First-principles data

PET-OMat-S (machine-learned potential) run on rhombohedral sodium scandium telluride (NaScTe2) in R-3m finished: cell volume per atom = 29.4 Å³/atom
r2SCAN run on monoclinic hafnium tantalum carbide (HfTa2C2) in C2/m finished: cell volume per atom = 13.7 Å³/atom
r2SCAN run on tetragonal vanadium titanium silicide (VTiSi) in P4/nmm finished: cell volume per atom = 14.3 Å³/atom
HSE06 run on ScPtGa in P-62m finished: cell volume per atom = 17.3 Å³/atom
optPBE-vdW run on orthorhombic SiS2, -3% [100] uniaxial strain finished: cell volume per atom = 25.3 Å³/atom [lab value: unstrained SiS2 (Ibam): volume = 24.65 Å³/atom (diffraction)]
PBEsol run on AgMgRhH6 in F-43m finished: cell volume per atom = 8.3 Å³/atom
r2SCANh run on rhombohedral lithium lanthanum iron oxide (LiLa2FeO6) in R-3 (remark: not the ground state) finished: cell volume per atom = 11.1 Å³/atom
LDA run on LiMgPdSn-type CrFeCoGe finished: cell volume per atom = 10.9 Å³/atom